When PbFCl-type BiOBr is calculated with optB88-vdW, the volume is 22.0 Å³/atom. When it is measured, the volume is 20.64 Å³/atom (diffraction).